Calculated properties

When CsRb2In6 (P4/mmm) is calculated with r²SCAN, the volume per atom is 44 Å3/atom.
When LaFe<sub>4</sub>Ga<sub>8</sub> (I4/mmm, tetragonal) is calculated with r²SCAN, the elastic shear modulus is 58 GPa and the Young's modulus is 146 GPa.
We ran r²SCAN on Hf<sub>2</sub>W<sub>7</sub>Bi (P4/mmm, tetragonal) and found that its net spin moment is 0.0 μB per atom.
When Ti<sub>3</sub>NbGe<sub>2</sub> (Pmm2, orthorhombic) (compare: mixture) is calculated with BEEF-vdW against the same mixture relaxed again, the BEEF-vdW energy relative to the mixture of competing phases is 1 meV per atom.
We ran r2SCAN+rVV10 on GaSnNO<sub>4</sub> (Pmn2<sub>1</sub>, orthorhombic) and found that its energy above the lowest-energy combination of other phases is 34 meV per atom and its E<sub>coh</sub> is 4.84 eV atom⁻¹.
When ZrSbAs (Cmcm) is calculated with r2SCAN+rVV10, the formation enthalpy is -0.6 eV atom⁻¹.
When NiVF<sub>4</sub> (P2/c, monoclinic) is calculated with r2SCAN+U, the formation enthalpy is -2.6 eV atom⁻¹.
When CaCu<sub>3</sub>SnTc<sub>3</sub>O<sub>12</sub> (Pmmn, orthorhombic) is calculated with r2SCAN+U, the magnetisation with non-collinear order allowed is 0.06 T and the net magnetic moment per magnetic atom with unconstrained spin directions is 0.17 μB.
We ran r²SCAN on Ba<sub>2</sub>HfReN<sub>5</sub> (Pbcn, orthorhombic) and found that its formation enthalpy is -1.2 eV atom⁻¹.
We ran r2SCAN+DMFT at 600 K with a fixed double counting on CaFeIrSi<sub>2</sub> (I-4m2, tetragonal) (double counting: fixed, bands: r2scan, kelvin: 600) and found that its magnetic-ion PDOS normalized to the total DOS at the poorer DMFT gap edge (0 when the gap is absent or determined by a wide band) is 0.00 %.
We ran r2SCAN+rVV10 on NiHfSe<sub>4</sub> (P2, monoclinic) (spin polarisation off) and found that its calculated band gap is 0.0 eV.
When LaSbTe<sub>3</sub> (R3m, rhombohedral) is calculated with r2SCAN+rVV10, the formation enthalpy is -0.9 eV atom⁻¹.
When Sc<sub>2</sub>GaTiO<sub>5</sub> (Cm, monoclinic) is calculated with r2SCAN+U, the volume per atom is 13 Å3/atom.
When La<sub>2</sub>Zn<sub>3</sub>P<sub>4</sub> (P6<sub>3</sub>/mmc, hexagonal) is calculated with r2SCAN+rVV10, the crystal density is 5.05 g/cm3, the energy above the lowest-energy combination of other phases is 20 meV per atom and the E<sub>coh</sub> is 4.05 eV atom⁻¹.
When NaLiBeS<sub>2</sub> (P3m1, trigonal) is calculated with r2SCAN+rVV10, the volume per atom is 16 Å3/atom.
When Sr<sub>3</sub>LaTa<sub>3</sub>Nb<sub>6</sub>Te<sub>3</sub>O<sub>36</sub> (P-3m1, trigonal) is calculated with r²SCAN, the volume per atom is 14 Å3/atom.
We ran r2SCAN+U on IrMo3O12 (P1) and found that its largest atomic magnetic moment is 0.62 μB, its net magnetization is 0.00 T, its absolute value of the spin polarization at E<sub>F</sub> is 0.00 % and its ferromagnetic stabilization energy relative to the lowest competing magnetic order is -145.8 meV per magnetic atom.
We ran r²SCAN on Gd2NbO5 (Pnma) and found that its volume per atom is 14 Å3/atom.
We ran r2SCAN+rVV10 on Cs<sub>2</sub>Ni<sub>3</sub>Te<sub>4</sub> (Ibam, orthorhombic) and found that its net spin moment is 0.0 μB per atom.
When silicon nitride(110) surface (I-42m, tetragonal) is calculated with r²SCAN, the specific surface energy is 1.9 J m-2. In the lab, Si3N4 (phase not stated) shows a mean surface energy of 1.8 J/m² (clean powder surface).
We ran r²SCAN on BaLaTaVO<sub>6</sub> (P1, triclinic) and found that its largest atomic magnetic moment is 2.00 μB, its net magnetization is 0.00 T and its ferromagnetic stabilization energy relative to the lowest competing magnetic order is -40 meV per magnetic atom.
When FeSn(SeO<sub>3</sub>)<sub>2</sub> (P6<sub>3</sub>/mmc, hexagonal) is calculated with r2SCAN+U+rVV10, the largest atomic magnetic moment is 3.51 μB, the net magnetization is 0.00 T and the ferromagnetic stabilization energy relative to the lowest competing magnetic order is -7 meV per magnetic atom.
We ran r²SCAN on Ca<sub>2</sub>Y<sub>2</sub>O<sub>5</sub> (Pbam, orthorhombic) and found that its net spin moment is 0.0 μB per atom.
We ran r²SCAN on YFe<sub>5</sub>O<sub>8</sub> (F-43m, cubic) and found that its formation enthalpy is -1.9 eV atom⁻¹.
When lithium aluminum hydride(10-1) surface (P2/c, monoclinic) is calculated with r²SCAN, the specific surface energy is 0.4 J m-2.
When Pb<sub>2</sub>ZrO<sub>5</sub> (P-1, triclinic) is calculated with r2SCAN+rVV10, the calculated minimum vertical gap between the valence and conduction bands is 1.76 eV.
We ran r2SCANh on LaSc(BH<sub>4</sub>)<sub>6</sub> (P-31c, trigonal) and found that its net spin moment is 0.0 μB per atom.
We ran r²SCAN on Zr<sub>2</sub>Mo<sub>2</sub>Si (P-1, triclinic) and found that its formation enthalpy is -0.5 eV atom⁻¹.
We ran r²SCAN on Mn<sub>4</sub>Co<sub>4</sub>C (I4/mmm, tetragonal) and found that its volume per atom is 11 Å3/atom.
We ran r2SCAN+U on Mg<sub>12</sub>Cd<sub>2</sub>Zn<sub>4</sub>Ni<sub>3</sub>O<sub>21</sub> (Cm, monoclinic) and found that its net spin moment is 0.0 μB per atom.
We ran HSE on Cu2V2O7 (Fdd2) and found that its calculated band gap is 3.5 eV. In the lab, Cu2V2O7 (Fdd2) shows a band gap of 2.13 eV (powder, diffuse reflectance).
We ran r²SCAN on Ca<sub>2</sub>Au<sub>2</sub>O<sub>3</sub> (C2/m, monoclinic) and found that its formation enthalpy is -1.8 eV atom⁻¹.